We ran r2SCAN on TaHfC2 (R-3m) and found that its mean atomic volume is 11.7 Å³/atom.
When Heusler InAg2Ce is calculated with r2SCAN, the mean atomic volume is 22.7 Å³/atom. Experimentally, it has a volume of 22.45 Å³/atom (diffraction).
When Al2Te5 (C2/m) is calculated with r2SCAN+rVV10, the mean atomic volume is 32.5 Å³/atom.
When MnMg3O4 (C2/m) is calculated with r2SCAN+U, the mean atomic volume is 9.7 Å³/atom.
We ran r2SCAN+U on Sn7Fe8La8Ca8AsO48 (P1) and found that its mean atomic volume is 12.4 Å³/atom.
When Al2Ru3La5 (I213) (no spin) is calculated with r2SCAN, the mean atomic volume is 24.6 Å³/atom.
We ran HSE06 on LiPa3O8 (C2) and found that its mean atomic volume is 12.7 Å³/atom.
When K3Mn2O8 (R-3m) is calculated with r2SCAN+U, the mean atomic volume is 15.4 Å³/atom.
When O3-NaRhO2 (R-3m) is calculated with r2SCAN, the mean atomic volume is 10.7 Å³/atom. Experiment gives it a volume of 10.75 Å³/atom (diffraction).
We ran HSE06+D3 on ordered InSb0.5P0.5 (P-4m2) and found that its mean atomic volume is 28.8 Å³/atom.
When TiXe15N16H16O48F32 (Cm) is calculated with r2SCAN+D4, the mean atomic volume is 14.8 Å³/atom.
When Mg15BeGe8Si8N32 (P1) is calculated with r2SCANh, the mean atomic volume is 10.9 Å³/atom.
When MoCa6O8 (Fm-3m) is calculated with r2SCAN+U+rVV10, the mean atomic volume is 14.0 Å³/atom.
We ran r2SCAN on InRuY2 (Fm-3m) and found that its mean atomic volume is 22.9 Å³/atom.
When tetragonal double perovskite GaSr2SbO6 is calculated with r2SCAN, the mean atomic volume is 12.2 Å³/atom.
When Cu3Ni2La3 (Cmcm) is calculated with r2SCAN, the mean atomic volume is 20.9 Å³/atom.